Calculated properties

We ran r²SCAN on K2HfH6 [P-62m] (+1.5% biaxial strain in the (0001) plane) and found that its atomic volume is 12.9 Å³ per atom. We ran rVV10 on ZrHfS4 [P2/m, monoclinic] (-1% uniaxial strain along [010]) and found that its atomic volume is 23.0 Å³ per atom. We ran HSE on Ta5Si [R-3m, rhombohedral] and found that its atomic volume is 17.8 Å³ per atom. We ran PET-MAD-S 1.6 (machine-learned potential) on CdAg2GeS2Se2 [C2, monoclinic] and found that its atomic volume is 24.6 Å³ per atom. We ran HSEsol on In2Mg [I4/mcm] and found that its atomic volume is 24.3 Å³ per atom. We ran optB88-vdW on BaSbAs [P3m1, trigonal] and found that its atomic volume is 33.4 Å³ per atom. When AgPtSc2 [P4/mmm, tetragonal] is calculated with SCAN, the atomic volume is 18.4 Å³ per atom. We ran PET-OMAD-S+D3(BJ) (machine-learned potential) on chalcopyrite CuBSe2 (-1.5% uniaxial strain along [001]) and found that its atomic volume is 16.0 Å³ per atom. When SnCuLa3Se7 [P63, hexagonal] (-2.4% biaxial strain in the (0001) plane) is calculated with r²SCAN, the atomic volume is 26.6 Å³ per atom. When BiNbBaO6 [P312, trigonal] is calculated with r2SCAN+D3(BJ)-ATM, the atomic volume is 16.5 Å³ per atom. We ran PET-OMAD-S (machine-learned potential) on Zn5CdSTe3Se2 [Cm, monoclinic] and found that its atomic volume is 25.4 Å³ per atom. We ran vdW-DF2 on Zn3HgSeTe3 [R3m, rhombohedral] (at 3 GPa) and found that its atomic volume is 30.3 Å³ per atom. We ran BEEF-vdW on MgZn2O3 [P-4m2] and found that its atomic volume is 12.5 Å³ per atom. When LiNa2P [P63/mmc, hexagonal] is calculated with r²SCAN, the atomic volume is 19.9 Å³ per atom. When B2 GaCo [Pm-3m, cubic] (+1% uniaxial strain along [001]) is calculated with PET-OMAD-S (machine-learned potential), the atomic volume is 11.5 Å³ per atom. When unstrained GaCo (Pm-3m) is measured, the volume is 11.92 Å³/atom (diffraction). We ran HSE on Ge3Si3C2 [Pmm2] (at 6 GPa) and found that its atomic volume is 15.1 Å³ per atom. We ran SevenNet-0 (machine-learned potential) on GaTiSc2O [P4/mmm, tetragonal] (remark: doubtful: it relaxed to a cell whose proportions differ from the given one's by over 8%) and found that its atomic volume is 15.8 Å³ per atom. We ran r²SCAN on TaNi [P4/nmm, tetragonal] and found that its atomic volume is 14.3 Å³ per atom. We ran r2SCAN+rVV10 on InNaI4 [I-4, tetragonal] and found that its atomic volume is 45.1 Å³ per atom. Experiment gives InNaI4 (P21/c) a volume of 42.34 Å³/atom (diffraction). We ran r²SCAN on ZrMo2CN2 [I4/mmm, tetragonal] and found that its atomic volume is 11.0 Å³ per atom. When GaB3N3P [R3m, rhombohedral] is calculated with GGA-PBEsol, the atomic volume is 8.6 Å³ per atom. We ran r²SCAN on NaCl-type NaBr and found that its atomic volume is 25.9 Å³ per atom. Experiment gives NaBr (Fm-3m) a volume of 26.65 Å³/atom (305 K, diffraction). When NiSrSi [P4/nmm, tetragonal] is calculated with BEEF-vdW, the atomic volume is 23.8 Å³ per atom. When SnHgPbMgTe4 [P2/m, monoclinic] is calculated with PET-MAD-S 1.6 (machine-learned potential), the atomic volume is 30.7 Å³ per atom.